DFT results

According to r2SCAN, monoclinic ScCu₃Zn₆ (No. 14) has a Cu–Zn nearest-neighbor distance of 2.41 angstrom and a Sc–Cu nearest-neighbor distance of 2.72 angstrom.
At the GW (G0W0@r2SCAN) level, BiNbO4 (P-1) shows a computed min. direct gap of 4.17 eV, a renormalisation factor Z at the valence-band maximum of 0.76, a Z factor at the conduction band edge of 0.78, a computed energy gap including spin-orbit interaction of 4.04 eV and a computed lowest direct energy gap with spin–orbit effects of 4.04 eV. In the lab, it shows an optical gap of 3.36 eV (at an unstated temperature, by diffuse reflectance, on a polycrystal) and a band gap of 3.36 eV (powder, diffuse reflectance).